Crystal & Symmetry & System & Method & Remark & Result & expt. \\
\hline
CdTiO3 (cadmium titanate) & Pmc2_1 & neutral O vacancy defect (v_O) (site 3 of 4), 40-atom supercell, referenced to the pure elements & hybrid DFT (HSE06) & doubtful: it includes the strain energy of another functional's geometry & formation energy 4.59 eV & - \\
C40 niobium disilicide(11-20) surface & P6_422 & slab thickness = 8.7 Å & r2SCAN+SOC & - & density of states within about 0.2 eV of the Fermi level 0.322 states/eV per atom & - \\
ordered CuSbSe0.5S0.5Te & P2/m & - & rev-vdW-DF2 & - & volume 25.2 Å³ per atom & - \\
BaSrNCl & R3m & neutral O interstitial, 28-atom cell, from the pure elements & r2SCAN+D3(BJ) & - & formation energy -2.76 eV & - \\
Mg3Y3CuZnAl & P-6 & Lu substituting for Y, 1 in 9 & optB86b-vdW & doubtful: it includes the strain energy of another functional's geometry & substitution energy 0.19 eV & - \\
NiAgAl2(110) surface & P4/mmm & slab thickness = 10.2 Å & DFT (r2SCAN) & doubtful & density of states within about 0.2 eV of the Fermi level 0.324 states/eV per atom & - \\
V3Mo4 & R-3 & W substituting for Mo (next to 2 Mo and 6 V), 1 in 16 & vdW-DF-cx & - & density of states within about 0.4 eV of the Fermi level 0.749 states/eV per atom & - \\
ScCrW4 & Cm & - & r2SCAN+rVV10 & - & volume 15.7 Å³ per atom & - \\
cubic Laves phase TiCr2 & - & Y incorporated on the Ti sublattice (Y_Ti), 1-in-8 replacement & optB88-vdW & doubtful: it includes the strain energy of another functional's geometry & substitution energy 2.05 eV & - \\
SrZnOTe(11-20) surface & P6_3mc & slab thickness = 6.2 Å & DFT (r2SCAN) & - & ionization energy 4.98 eV & - \\
Sc4Pt2CuZn(11-20) surface & R-3m & slab thickness = 6.9 Å & hybrid DFT (HSE06) & - & density of states within about 0.2 eV of the Fermi level 0.592 states/eV per atom & - \\
Pd5AuIn4 & P4/mmm & - & DFT (r2SCAN) & - & density of states within about 0.4 eV of the Fermi level 0.311 states/eV per atom & - \\
Ag9BS6 & P1 & - & DFT (LDA) & - & computed widest gap near the Fermi level 0.212 eV; computed gap between filled and empty levels 0.212 eV & - \\
pyrite-type palladium diselenide & - & - & DFT (r2SCAN) & - & formation energy -0.29 eV per atom & - \\
Cd2HgSSe2(11-20) surface & P3m1 & slab thickness = 4.3 Å & hybrid DFT (HSE06) & - & mean distance to the nearest neighbour 2.523 Å; distance between the film's outermost nuclei 2.707 Å; shortest distance between two atoms 2.461 Å & - \\
Y2PbTe4 & C2/m & - & HSE12+SOC & - & computed band gap 1.05 eV & - \\
ZnTe (zinc telluride) & P6_422 & (11-20) face, slab thickness = 7.1 Å & DFT (PBEsol) & - & surface energy 0.36 J/m² & ZnTe (F-43m): surface energy 0.56 J/m² ((110) face, fracture energy, fracture experiments) \\
ordered Ge0.6Si0.4 & Imm2 & Al incorporated on the Si sublattice (Al_Si) (site 2 of 4), 1-in-20 replacement & hybrid DFT (HSE06) & doubtful: the k-mesh, or the interpolation on it, may be too coarse & computed widest gap near the Fermi level 0.749 eV & Ge0.6Si0.4 (alloy, amorphous): optical gap 1.41 eV (film, hydrogenated alloy) \\
La2PtSe & R-3m & (10-10) surface, 12.0 Å film & HSE03 & - & density of states within about 0.2 eV of the Fermi level 0.575 states/eV per atom & - \\
Ba2LaRuO6 & R-3 & - & vdW-DF2 & not the ground state & largest spin moment on one atom 1.896 μB & Ba2LaRuO6 (P-1): ordered moment 1.96 μB (powder, for Ru, neutron diffraction) \\
WRu3Si2 & P4/mmm & - & SCAN & - & density of states within about 0.4 eV of the Fermi level 0.389 states/eV per atom & - \\
TiPd2Zn3(110) surface & P4mm & slab thickness = 9.0 Å & DFT (r2SCAN) & - & computed band gap 0.00 eV & - \\
Fe5Pt3 & Cmmm & Pd incorporated on the Pt sublattice (Pd_Pt) (next to 8 Fe and 4 Pt), 1-in-12 replacement & SevenNet-l3i5 (machine-learned potential) & doubtful: it relaxed to a cell whose proportions differ from the given one's by over 8% & substitution energy 0.33 eV & - \\
hexagonal tungsten disilicide & - & Ge incorporated on the Si sublattice (Ge_Si), 1-in-18 replacement & hybrid DFT (HSE06) & - & computed widest gap near the Fermi level 0.444 eV; computed gap between filled and empty levels 0.444 eV & WSi2 (hexagonal, P6222): band gap 0.4 eV (film, thermal gap from intrinsic region above 800 K, metastable phase, sheet resistivity vs temperature) \\
ordered Zr0.5Ti0.5Pd & - & (110)-cut slab, thickness ≈ 13 Å, indices referred to the ordered cell & hybrid DFT (HSE06) & - & density of states within about 0.2 eV of the Fermi level 0.672 states/eV per atom & - \\
MgZnGe3O8 & Cm & neutral H at an interstitial site (H_i), 26 atoms/cell & DFT (r2SCAN) & - & largest shift of a host atom 0.224 Å & - \\
NbNi2Te2Se & P-1 & neutral Se-on-Nb antisite (Se_Nb), 36 atoms/cell & DFT (PBEsol) & - & density of states within about 0.4 eV of the Fermi level 0.623 states/eV per atom & - \\
Ti4P3 & I-43d & neutral Ti vacancy defect (v_Ti), 28 atoms/cell & DFT (PBEsol) & - & density of states within about 0.4 eV of the Fermi level 0.615 states/eV per atom & - \\
Ge2Bi2Se5 & P-3m1 & 2D sheet, 1-layer & hybrid DFT (HSE06) & - & ionization energy 5.86 eV & - \\
Fe3Pt5Ni2 & P2/m & - & BEEF-vdW & - & magnetic moment 1.24 μB per atom & - \\
NaLa2TlTe4 & P2/m & neutral Cu at an interstitial site (Cu_i), 32 atoms/cell & hybrid DFT (HSE06) & - & computed widest gap near the Fermi level 1.274 eV; computed gap between filled and empty levels 0.000 eV & - \\
Sr3MgIn2 & P4/mmm & (110) surface, 5.7 Å film & vdW-DF-cx & - & density of states within about 0.2 eV of the Fermi level 0.882 states/eV per atom & - \\